First-principles data

| formula | space group | method | V/N [Å³ per atom] | experiment |
|---|---|---|---|---|
| ScRbO2 | P63/mmc | r2SCAN+rVV10 | 14.4 | volume = 14.63 Å³/atom (diffraction) |